Formula  Symmetry  Case  Functional  Result  measured
CdCl2-type NiCl2  -  point defect Se(Cl), biaxial ε∥ = -2% on (0001), 4.17% Se  rev-vdW-DF2  a-axis length 3.380 Å; unit cell dimension c 17.20 Å; avg. dopant–NN distance (3 neighbors) 2.375 Å; relative change in volume per atom 0.022 %  -
GaIn3O6  R3, #146  point defect Ge(Ga), on 1 of 4 sublattice sites  DFT-PBE  a-axis length 5.468 Å; unit cell dimension c 14.47 Å; avg. dopant–NN distance (6 neighbors) 1.980 Å; relative change in volume per atom 0.714 %  -
WAlN2  P3m1  -  DFT-PBEsol  a-axis length 2.972 Å; unit cell dimension c 5.770 Å  -
GaInSc3N5  Cm, #8  point defect Y(Sc) (site 3 of 3), on 1 of 9 sublattice sites  DFT-PBEsol  a-axis length 10.54 Å; lattice parameter b 3.180 Å; unit cell dimension c 7.741 Å; avg. dopant–NN distance (6 neighbors) 2.311 Å; relative change in volume per atom 2.074 %  -
LiFeP  P4/nmm  Ni substituting for Fe, 1 in 8  DFT-PBEsol  a-axis length 3.665 Å; unit cell dimension c 5.845 Å; avg. dopant–NN distance (4 neighbors) 2.243 Å; relative change in volume per atom -0.111 %  -
GeTiO4  P312, #149  -  DFT-r2SCAN  a-axis length 5.568 Å; unit cell dimension c 9.421 Å; density 2.422 g/cc; average nearest-neighbor distance ⟨dNN⟩ 1.752 Å; average bond length from Ge to its 4 closest atoms 1.735 Å  -
Ta2Mg4Se9  P-3c1, #165  -  DFT-PBEsol  a-axis length 6.611 Å; unit cell dimension c 18.04 Å  -
Zr3HfO8  Pmm2, #25  point defect F(O) (site 1 of 6), 12.5% F substitution  DFT-PBE  a-axis length 3.597 Å; lattice parameter b 7.305 Å; unit cell dimension c 5.242 Å; avg. dopant–NN distance (2 neighbors) 2.150 Å; relative change in volume per atom -0.274 %  -
GaSb  -  point defect Si(Sb), on 1 of 16 sublattice sites  DFT-PBEsol  a-axis length 6.072 Å; avg. dopant–NN distance (4 neighbors) 2.412 Å; relative change in volume per atom -2.008 %  -
Mo2Sn2S7Se  P3m1, #156  -  PBE+D3(BJ)  a-axis length 3.368 Å; unit cell dimension c 24.13 Å  -
SeS  P4/mmm, #123  -  DFT-PBE  a-axis length 2.697 Å; unit cell dimension c 2.750 Å; density 4.608 g/cc; average nearest-neighbor distance ⟨dNN⟩ 2.697 Å; average bond length from S to its 6 closest atoms 2.715 Å; average bond length from Se to its 6 closest atoms 2.715 Å  SeS (phase not stated): density 3.29 g/cm³
TaNbO5  Pmc21  -  DFT-PBEsol  a-axis length 3.784 Å; lattice parameter b 7.333 Å; unit cell dimension c 6.195 Å  -
Mo4Se5S3  Cm, #8  point defect Sb(Mo) (site 2 of 4), on 1 of 8 sublattice sites  r2SCAN+D3(BJ)  a-axis length 25.95 Å; lattice parameter b 3.323 Å; unit cell dimension c 5.770 Å; avg. dopant–NN distance (6 neighbors) 2.631 Å; relative change in volume per atom 3.756 %  -
TiZrSn2O6  R3m, #160  point defect In(Zr), on 1 of 4 sublattice sites  DFT-PBE  a-axis length 5.784 Å; unit cell dimension c 14.49 Å; avg. dopant–NN distance (3 neighbors) 2.100 Å; relative change in volume per atom 0.430 %  -
AlBaGe  P-6m2, #187  with +2.25% equibiaxial strain parallel to (0001) in the ordered crystal's frame  DFT-PBE  a-axis length 4.482 Å; unit cell dimension c 5.108 Å  unstrained AlBaGe (P-6m2): a = 4.351, c = 5.14 Å (experimental lattice constant quoted from Evans et al.)
GeBiTe2  R-3m  -  DFT-PBEsol  a-axis length 4.139 Å; unit cell dimension c 23.03 Å; density 7.827 g/cc; average nearest-neighbor distance ⟨dNN⟩ 3.006 Å; shortest nearest-neighbor distance 2.944 Å  -
K2Sb2Al2O7  P-3m1  -  DFT-r2SCAN  a-axis length 5.654 Å; unit cell dimension c 8.047 Å  a = 5.633, c = 8.045 Å (293 K, diffraction)
pyrite-type SiAs2  Pa-3, #205  point defect Te(As), on 1 of 16 sublattice sites  DFT-PBEsol  a-axis length 6.078 Å; avg. dopant–NN distance (4 neighbors) 2.668 Å; relative change in volume per atom 2.350 %  -
Ta2Ag2S3Te3  Amm2, #38  point defect Cd(Ag), on 1 of 6 sublattice sites  DFT-PBE  a-axis length 8.436 Å; lattice parameter b 3.587 Å; unit cell dimension c 15.02 Å; avg. dopant–NN distance (2 neighbors) 2.671 Å; relative change in volume per atom 0.813 %  -
Sn3SiGe4  P-43m, #215  -  DFT-PBEsol  a-axis length 5.969 Å  -
InAgI4  P2/m, #10  -  PBE+D3(BJ)  a-axis length 6.712 Å; lattice parameter b 4.237 Å; unit cell dimension c 7.315 Å; density 5.829 g/cc; average nearest-neighbor distance ⟨dNN⟩ 2.943 Å; β angle of the conventional unit cell 90.25 degrees  -
K2As2SnS6  P-3, #147  -  DFT (LDA)  a-axis length 6.598 Å; unit cell dimension c 7.050 Å; density 3.368 g/cc; average nearest-neighbor distance ⟨dNN⟩ 2.449 Å; average bond length from As to its 3 closest atoms 2.273 Å  a = 6.717, c = 7.204 Å (single crystal, single-crystal X-ray diffraction); K2As2SnS6 (phase not stated): density 3.18 g/cm³ (calculated from X-ray cell)
ZrNiSn  I-4m2  Al substituting for Sn, under -1% of biaxial strain in the (001) plane, 1 in 8  DFT-PBEsol  a-axis length 4.249 Å; unit cell dimension c 6.081 Å; avg. dopant–NN distance (4 neighbors) 2.577 Å; relative change in volume per atom -0.238 %  -
Ti2PbBaO6  I4mm, #107  -  DFT-PBEsol  a-axis length 5.551 Å; unit cell dimension c 8.218 Å  -
Zn4TeSe3  P-43m  -  DFT-r2SCAN  a-axis length 5.780 Å  -
HfSc2SrGe2  I4mm, #107  -  DFT-PBE  a-axis length 4.226 Å; unit cell dimension c 16.07 Å; density 5.800 g/cc; average nearest-neighbor distance ⟨dNN⟩ 2.926 Å; shortest nearest-neighbor distance 2.868 Å  -
CuSnO2  P4mm, #99  -  PBE+D3(BJ)  a-axis length 3.847 Å; unit cell dimension c 4.134 Å; density 5.816 g/cc; average nearest-neighbor distance ⟨dNN⟩ 2.032 Å; average spacing between neighboring layers 4.133 Å  -
MgZnO2  P-4m2  Cu substituting for Mg, 1 in 8  DFT (LDA)  a-axis length 3.233 Å; unit cell dimension c 4.364 Å; avg. dopant–NN distance (4 neighbors) 1.953 Å; relative change in volume per atom -0.402 %  -
SnCdSb2  I-42d, #122  point defect In(Sn), biaxial ε∥ = +0.75% on (001), 12.5% In  DFT-PBEsol  a-axis length 6.545 Å; avg. dopant–NN distance (4 neighbors) 2.814 Å; relative change in volume per atom -0.313 %  -
TaTe4  P4/mcc, #124  -  DFT-PBEsol  a-axis length 6.489 Å; unit cell dimension c 6.771 Å; density 8.053 g/cc; average nearest-neighbor distance ⟨dNN⟩ 2.861 Å; shortest nearest-neighbor distance 2.861 Å  a = 6.51, c = 6.81 Å (powder X-ray diffraction)
MoTiS4  P-6m2, #187  -  rev-vdW-DF2  a-axis length 3.239 Å; unit cell dimension c 12.11 Å  -
MgCd4ZnSe6  Cm  -  DFT-r2SCAN  a-axis length 15.74 Å; lattice parameter b 4.254 Å; unit cell dimension c 10.18 Å  -